{"formula": "ordered Mg0.25Cd0.75Te", "sg": "#25", "case": "+3.6% shear, axes [001] and [010]", "xc": "PET-OMat-S (machine-learned potential)", "remark": "without LO-TO splitting", "highest zone-center phonon frequency [cm⁻¹]": 243}
{"formula": "Cu2CdGeS4", "sg": "I-4", "case": "on the lattice of Cu2ZnGeS4", "xc": "r2SCAN", "remark": "without LO-TO splitting", "highest zone-center phonon frequency [cm⁻¹]": 390, "expt.": "unstrained Cu2CdGeS4 (Pmn21): highest zone-centre phonon 388 cm⁻¹ (powder, 295 K, micro-Raman)"}